With r²SCAN, we obtain for indium sulfide (space group R3m) a bulk modulus of 29 GPa. Measurements on In2S3 (I41/amd) find a bulk modulus of 57 GPa (powder, 300 K, synchrotron X-ray diffraction in a diamond anvil cell).

With HSE06, we obtain for zinc nitride (space group C2/m) a calculated smallest valence-to-conduction band separation at the same k-point of 0.47 eV and a crystallographic density D$_{x}$ of 5.94 g/cm3. Measurements on Zn3N2 (Ia-3) find a band gap of 0.99 eV (film, optical gaps extrapolated to remove the Moss-Burstein shift). Measurements on Zn3N2 (cubic, Ia-3) find a density of 6.22 g/cm³ (298 K).

With r²SCAN, we obtain for Sc2RuAl (space group Fm-3m) a V/N of 17.7 Å³/atom.

Calculations on Ge1 O3 Ti1 (space group R$\bar{3}$) with r2SCANh (remark: without LO-TO splitting) yield a highest Γ-point phonon frequency of 713 1/cm.